DFT results

According to TM, a sheet of CrSCl (remark: doubtful) has an electron affinity χ of 4.81 eV.
According to r²SCAN, VPdPt (Pmmm) (1 + 1 superlattice) has a bulk modulus of 242 GPa.
At the HSE03 level, a 2D form of MnSeTe (two layers, turned 180°, Se over Se) shows a theoretical energy band gap of 0.00 eV.
At the SG4 level, TaNbMo8 (P4/n) (2 + 2 superlattice) shows a ΔHf of -0.09 eV/atom.
At the HSE level, BaBiN3 (Pm-3m) shows a ΔHf of 1.20 eV/atom.
At the r²SCAN level, Sc3SiS2 (Immm) shows a calculated density of 3.361 g cm⁻³, a mean nearest-neighbour distance of 2.646 Å, an a-axis lattice constant of 3.739 Å, a unit-cell parameter b of 5.301 Å, a c-axis length of 11.32 Å and a mean nearest-neighbour (NN) distance of silicon for a coordination number of 6 of 2.644 Å.
According to WC, PdAg2Se (Cmcm) has a DOS within ~0.4 eV of EF of 0.189 states/eV per atom.
According to PET-OMat-S (machine-learned potential), Ca2MoWO8 (I-4) (1 + 1 superlattice) has a θD from the mean sound velocity of 331.0 K.
According to PET-MAD-S 1.6 (machine-learned potential), Ca2Mg2TaNbN6 (P1) (2 + 2 superlattice) has a shear modulus (VRH average) of 58.99 GPa, a VRH Young's modulus of 153.8 GPa, a ν_VRH of 0.303, a polycrystalline P-wave velocity of 6.592 km/s, a polycrystalline transverse sound velocity of 3.501 km/s and a θD from the mean sound velocity of 483.4 K.
At the GGA-PBEsol level, CoNiSi2 (P21/m) (2 + 2 superlattice) shows an average volume per atom of 11.1 Å³ per atom.
At the PET-OMAD-S (machine-learned potential) level, TaRhAu (I4mm) shows an average volume per atom of 15.9 Å³ per atom.
According to optB88-vdW, PtAuNiGa (P4/nmm) (1 + 1 superlattice) has a DOS within ~0.4 eV of EF of 0.651 states/eV per atom.
At the r²SCAN level, In2Al2N3P (R3m) shows a calculated density of 4.976 g cm⁻³, a mean nearest-neighbour distance of 2.059 Å, an a-axis lattice constant of 3.401 Å, a c-axis length of 35.65 Å and a mean nearest-neighbour (NN) separation for indium of 2.152 Å.
In the lab, CdSiO3 (P21/c) shows a volume of 12.62 Å³/atom (293 K, diffraction). According to HSE, CdSiO3 (Pm-3m) has an average volume per atom of 9.1 Å³ per atom.
At the GGA-PBEsol level, Ti2Mn (I4/mmm) shows a DOS within ~0.4 eV of EF of 1.373 states/eV per atom.
Experiment gives IrSn4 (I41/acd) a volume of 22.66 Å³/atom (diffraction). At the PET-OMat-S (machine-learned potential) level, IrSn4 (Ccce) shows an average volume per atom of 23.7 Å³ per atom.